ScCoSi (Pnma), (010) surface, 7.9 Å film / LDA / calculated band gap 0.00 eV
ordered GeS$_{0.2}$Te$_{0.8}$ (No. 8), (010) surface plane, film thickness 6.1 Å / GGA-PBE / calculated band gap 0.41 eV
SiGe (P1) / HSE06 (remark: doubtful: the gap is so narrow that the bands may be crossed or inverted) / calculated band gap 0.13 eV [measured: Si0.5Ge0.5 (alloy, amorphous): optical gap = 1.45 eV (film, hydrogenated a-Si,Ge:H, about 50 at.% Ge, glow discharge, Tauc plot)]
BAl$_{3}$Sb$_{2}$As$_{2}$ (No. 38) / B3PW91 / calculated band gap 0.99 eV
LiAgPdH2 (Cmcm) / TPSS / calculated band gap 0.00 eV
ScAlN2 (P3m1), (11-20) surface, 5.0 Å film / GGA-PBE / calculated band gap 1.68 eV
Ti$_{3}$GeO$_{8}$ (No. 12) / GW (G₀W₀@PBE) / calculated band gap 2.78 eV
thortveitite-type yttrium pyrosilicate, (110) surface plane, film thickness 16.1 Å / r²SCAN+rVV10 / calculated band gap 4.80 eV
PdNi (No. 12) / r²SCAN / calculated band gap 0.00 eV
Mg$_{2}$SnBr$_{6}$ (No. 12), 2D slab, 2L / HSE06@PBE / calculated band gap 3.59 eV
alpha-LiAlO2 (R-3m) / HSE06 / calculated band gap 7.97 eV
HfZrNbN$_{3}$ (No. 107) / GGA-PBE / calculated band gap 0.00 eV
TaS2 (R-3m), sheet, 4 layers / MS2 / calculated band gap 0.00 eV
vacancy-ordered double perovskite cesium platinum iodide, (111) surface plane, film thickness 13.0 Å / HSE06@PBE / calculated band gap 1.53 eV [measured: bulk Cs2PtI6 (Fm-3m): band gap = 1.3 eV (powder, experimental gap)]
SiO2 (P6222) / HSEsol / calculated band gap 7.35 eV [measured: SiO2 (phase not stated): band gap = 9.0 eV (300 K)]
ordered Mg$_{0.5}$Zn$_{0.5}$Se (No. 160) / GLLB-SC / calculated band gap 2.96 eV
1T-platinum diselenide, 2D slab, thickness 1 layer / optB88-vdW / calculated band gap 1.30 eV [measured: PtSe2 (1T trilayer, P-3m1): band gap = 0.0 eV (few layers, film, 3 layers, 20 K, scanning tunneling spectroscopy)]
Sb$_{3}$GaSe$_{4}$Te$_{2}$ (No. 8) / r²SCAN / calculated band gap 0.30 eV
NaCu$_{4}$S$_{2}$O$_{2}$ (No. 156) / GGA-PBE / calculated band gap 0.00 eV
BaNi$_{2}$P$_{2}$ (No. 139), (101) surface plane, film thickness 7.5 Å / WC / calculated band gap 0.00 eV [measured: bulk BaNi2P2 (I4/mmm): band gap = 0 eV (a metal, no gap)]
LiInO2 (I41/amd) / HSE06@PBE / calculated band gap 3.27 eV [measured: optical gap = 4.0 eV (from a Tauc plot, at an unstated temperature, by diffuse reflectance, on a powder)]
half-Heusler ScPdSb / GGA-PBEsol / calculated band gap 0.29 eV [measured: band gap = 0.23 eV]
Al$_{3}$NPSb (No. 8), (010) surface plane, film thickness 5.4 Å / r²SCAN / calculated band gap 0.65 eV
ordered Sn$_{0.5}$Si$_{0.5}$O$_{2}$ (No. 5) / HSE06@PBE / calculated band gap 4.41 eV
Ru$_{3}$Os (No. 44) / PW91 / calculated band gap 0.00 eV
tin monoxide (No. 31), 2D slab, 2L / r²SCAN+D3(BJ) / calculated band gap 2.41 eV [measured: SnO (P4/nmm): optical gap = 4.2 eV (nanostructure, 1 layer, electron energy-loss onset)]
magnesium metastannate, (0001) thin film, approximately 10 Å thick / GGA-PBE / calculated band gap 2.87 eV
Ge$_{3}$C (No. 186), (10$\bar{1}$0) surface plane, film thickness 9.3 Å / r²SCAN+rVV10 / calculated band gap 0.00 eV
SnSi$_{2}$Ge$_{3}$ (No. 156), (11$\bar{2}$0) surface plane, H-passivated thin film, t = 8.1 Å / GGA-PBE / calculated band gap 1.18 eV
CSi$_{3}$ (No. 115) / LDA / calculated band gap 0.00 eV
ZrNb$_{2}$Ga$_{9}$ (No. 12) / GGA-PBEsol / calculated band gap 0.00 eV
BeGePAs (No. 160), (11$\bar{2}$0) surface plane, film thickness 7.6 Å / GGA-PBE / calculated band gap 0.35 eV